DFT results

At the r²SCAN-L level, Zn₃LaAl₂ (P6/mmm) shows a N(E) within ~0.2 eV of EF of 0.500 states/eV per atom.

According to DFT (PBEsol), SnInAg₁₀ (C2/m) has an incompressibility of 108 GPa.

At the HSE03 level, beta1-trinickel silicide (ε_[110] = -1%, uniaxial) shows a calculated energy gap of 0.00 eV. Experimentally, unstrained Ni3Si (Pm-3m) has a band gap of 0 eV (metallic, no gap).

According to r2SCAN meta-GGA, In₃AuCo (P3m1) (at 6 GPa) has a V/N of 18.6 Å³/atom.

According to HSE06 hybrid DFT, PtV₂Ti₂ (I4/mmm) has a V/N of 14.6 Å³/atom.

According to r2SCAN meta-GGA, NiRhMo₂ (P4/mmm) has an incompressibility of 272 GPa.

At the r²SCAN0 level, ordered Ga₀.₈Al₀.₂N (Imm2) shows a calculated direct gap Eg,dir of 4.413 eV. When Ga0.8Al0.2N (alloy, wurtzite, P63mc) is measured, the band gap is 3.88 eV (film, 295 K, optical transmission).

At the r2SCAN meta-GGA level, AgTi₂H₂ (I4/mmm) shows a V/N of 11.0 Å³/atom.

At the r2SCAN meta-GGA level, Mg2Zn3Se4Te (R3m) shows a calculated energy gap of 1.13 eV.

At the DFT (PBEsol) level, β-cristobalite silica (I4̄2d) (applied [110]–[001] shear of +3.6%) shows an elastic strain energy of 1.402 meV/atom and a shear stress τ of 0.818 GPa.

According to r2SCAN meta-GGA, BaZnO2 (Cmcm) (remark: without LO-TO splitting) has a top zone-centre optical mode of 644 1/cm.

According to r2SCAN meta-GGA, Pt₃PdZr₄Ge₄ (P4̄3m) has a hole conductivity effective mass (directional harmonic mean) of 0.393 mₑ.